We ran DD-r2SCANH on the cesium lanthanum lutetium fluoride CsLaLuF<sub>7</sub> [Amm2] and found that its computed min. direct gap is 11.49 eV.

We ran r2SCAN meta-GGA on Hf4Au4InGa3 [P-43m] (at 1 GPa) and found that its computed min. direct gap is 0.654 eV.

We ran B1WC on Al2B3N5 [Imm2] (-2% biaxial strain in the (001) plane) and found that its computed min. direct gap is 4.627 eV.

We ran HSE06+D3(BJ) on 2H-tungsten(IV) selenide (at 0.5 GPa) and found that its computed min. direct gap is 1.952 eV. In experiments on WSe2 (P63/mmc) at ambient pressure, the smallest direct gap is 1.62 eV (300 K, piezoreflectance).

We ran TASK on the hafnium vanadium oxide HfV<sub>2</sub>O<sub>4</sub> [I4<sub>1</sub>/amd] and found that its computed min. direct gap is 2.174 eV.

We ran optB88-vdW on ordered Cs<sub>0.6</sub>Li<sub>0.4</sub>Br [Imm2] and found that its computed min. direct gap is 4.275 eV.

When the strontium calcium magnesium telluride SrCaMgTe<sub>3</sub> [C2/c] is calculated with CAM-B3LYP, the computed min. direct gap is 5.103 eV, the VRH shear modulus G is 23.40 GPa, the Young's modulus E in the Hill approximation is 58.62 GPa, the polycrystalline Poisson's ratio ν (Hill average) is 0.253, the polycrystalline longitudinal sound velocity is 3.940 km/s and the v<sub>t</sub> (polycrystal) is 2.267 km/s.

When HfPb<sub>2</sub>GeO<sub>8</sub> [Cmm2] (on the lattice of HfSn2GeO8) is calculated with DFT-LDA, the computed min. direct gap is 0.946 eV.

We ran WC on the indium scandium oxide InScO<sub>3</sub> [P6<sub>3</sub>/mmc] (on the lattice of InGaO3) and found that its computed min. direct gap is 2.710 eV.

When the lithium yttrium sulfide LiYS<sub>2</sub> [R-3m] is calculated with PBE0-1/3, the computed min. direct gap is 5.336 eV.

When the beryllium zinc sulfide BeZn<sub>2</sub>S<sub>3</sub> [Imm2] is calculated with HSE06 hybrid DFT, the computed min. direct gap is 4.045 eV.

We ran PBE0 on ordered PbS<sub>0.8</sub>Te<sub>0.2</sub> [R-3m] (+1% biaxial strain in the (11-20) plane) and found that its computed min. direct gap is 1.498 eV, its E<sub>strain</sub> is 1.720 meV atom⁻¹ and its mean in-plane normal stress in the tension-positive convention is 0.969 GPa.

We ran HSE06 hybrid DFT on RbK3Na2As2 [P3m1, No. 156] and found that its computed min. direct gap is 0.682 eV.

We ran DD-r2SCANH on FrCdCl3 [P63/mmc] and found that its computed min. direct gap is 6.878 eV.

We ran PBE0 on In<sub>3</sub>Ga<sub>3</sub>As<sub>4</sub>P<sub>2</sub> [P3m1] and found that its computed min. direct gap is 1.312 eV.

We ran HSE06+D3(BJ) on palladium(IV) oxide [P6<sub>3</sub>mc] (+1% biaxial strain in the (0001) plane) and found that its computed min. direct gap is 2.872 eV.